Calculations on ordered Hf0.5Zr1.5P in I4mm with LDA yield a calculated electronic band gap of 0.00 eV.

Measurements on unstrained GaGeTe (alpha, trigonal layered, R-3m) find a highest zone-centre phonon of 296 cm⁻¹ (300 K, Raman scattering). With r2SCAN+rVV10, we obtain for GaGeTe (gallium germanium telluride) in C2/m (+2.25% [100] uniaxial strain, lateral dimensions fixed) (remark: without LO-TO splitting) a highest optical phonon frequency at Γ of 293 cm-1.

Calculations on In2AsPSe8 in P1 with r2SCAN+D3(BJ) (remark: doubtful) yield a direction-averaged optical dielectric constant of 6.844 and a static refractive index n(0) averaged over directions of 2.616.

Calculations on Nb7V intermetallic in I4/mmm with PBEsol yield a V/N of 17.0 Å³ per atom.

Calculations on ordered Sn0.5Ge0.5O2 in I-4m2 ((001) plane strained biaxially by -1.6%) with G0W0+BSE yield a BSE refractive index at 589 nm of 1.925.

Calculations on RuSrTeO6 in P312 (under uniaxial strain of -1.6% in the [0001] direction) with r2SCAN yield a largest on-site spin moment of 1.300 μB, a strain energy per atom of 1.018 meV atom⁻¹ and a σ_uniaxial (tensile > 0) of -1.435 GPa.

In experiments on As2O3 (P21/c) at ambient pressure, the highest zone-centre phonon is 814 cm⁻¹ (Raman). Calculations on As2O3 (arsenic(III) oxide) in P31c (external pressure of 7.5 GPa) with PBEsol (remark: without LO-TO splitting) yield a highest optical phonon frequency at Γ of 705 cm-1.

With PET-OMAD-S (machine-learned potential), we obtain for CuPt-ordered Ga0.5Al0.5As (external pressure of 1 GPa) a V/N of 22.5 Å³ per atom.